{"compound": "Ru3Rh2NiAl6", "space_group": "C2/m", "system": "neutral Al-on-Ru antisite (8-fold site), 24-atom cell", "method": "GGA-PBE", "near-Fermi-level density of states (DOS, window half-width ≈ 0.4 eV) [states/eV per atom]": 0.293}
{"compound": "ordered W₀.₅Mo₀.₅GeSi", "space_group": "Amm2, #38", "method": "r²SCAN", "lattice parameter a [angstrom]": 4.616, "lattice constant b [angstrom]": 4.621, "c-axis length [angstrom]": 7.993}
{"compound": "AgMg₂Pd", "space_group": "P4/mmm, #123", "system": "lithium dopant on a silver site (Li_{Ag}), sublattice concentration 1/8", "method": "vdW-DF2", "near-Fermi-level density of states (DOS, window half-width ≈ 0.4 eV) [states/eV per atom]": 0.346}
{"compound": "wurtzite GaAs", "space_group": "P63mc", "method": "GGA-PBEsol", "cell volume per atom [Å³ per atom]": 23.0, "observed": "GaAs (F-43m): volume = 22.59 Å³/atom (diffraction)"}
{"compound": "C15 TaV₂", "space_group": "Fd-3m, #227", "system": "neutral vacant vanadium site (Va_{V}), 24-atom simulation cell, Ta-rich chemical potentials", "method": "TPSS", "remark": "doubtful: it includes the strain energy of another functional's geometry", "formation enthalpy [eV]": 2.76}
{"compound": "NiPdSi₂ (110) surface", "space_group": "Pmm2, #25", "system": "4.6 Å thick layer", "method": "LDA", "near-Fermi-level density of states (DOS, window half-width ≈ 0.2 eV) [states/eV per atom]": 0.280}
{"compound": "ordered Sr₀.₅Ca₀.₅Zr₀.₅Ti₀.₅O₃", "space_group": "I-4, #82", "method": "MACE-MPA-0 (machine-learned potential)", "remark": "doubtful: the cell and its end members may not have kept one structure", "mixing energy relative to Sr₂ZrTiO₆ and Ca₂ZrTiO₆ in the I4/m structure [meV atom⁻¹]": 1.056}
{"compound": "rocksalt lead selenide (110) surface", "space_group": "Fm-3m, #225", "system": "8.8 Å thick layer", "method": "PET-OMAD-S (machine-learned potential)", "surface energy [J/m2]": 0.33}
{"compound": "AgAl", "space_group": "I4₁/amd, #141", "method": "GGA-PBE", "cell volume per atom [Å³ per atom]": 17.0, "observed": "AgAl (R-3m): volume = 17.18 Å³/atom (diffraction)"}
{"compound": "baddeleyite-type hafnium oxide (010) surface", "system": "10.4 Å thick layer", "method": "HSE", "remark": "doubtful: the cell's symmetry or starting geometry may have kept it from a lower structure", "conduction band minimum below the vacuum level [eV]": 1.70, "observed": "HfO2 (phase not stated): electron affinity = 2.7 eV"}
{"compound": "Mo₄Nb₃ (001) surface", "space_group": "C2/m, #12", "system": "14.2 Å thick layer", "method": "GGA-PBE", "near-Fermi-level density of states (DOS, window half-width ≈ 0.2 eV) [states/eV per atom]": 0.793}
{"compound": "BiSbSeTe₂", "space_group": "P2/m, #10", "system": "sheet, N = 3 layers", "method": "r²SCAN", "computed Eg^dir [eV]": 0.552}
{"compound": "Si₄TiW (110) surface", "space_group": "F222, #22", "system": "4.0 Å thick layer", "method": "vdW-DF2", "vacuum work function [eV]": 4.18}
{"compound": "Cl₈Li₂MnNa₄", "space_group": "I4/mmm, #139", "method": "MACE-MPA-0 (machine-learned potential)", "max. Γ phonon freq. (computed cell) [cm-1]": 251.2}
{"compound": "ordered InP₀.₅Sb₀.₅ (11-20) surface", "space_group": "R3m, #160", "system": "4.4 Å thick layer", "method": "GGA-PBEsol", "conduction band minimum below the vacuum level [eV]": 3.64}
{"compound": "LiPd₂Sb (110) surface", "space_group": "Fm-3m, #225", "system": "4.5 Å thick layer", "method": "MACE-MPA-0 (machine-learned potential)", "surface energy [J/m2]": 0.68}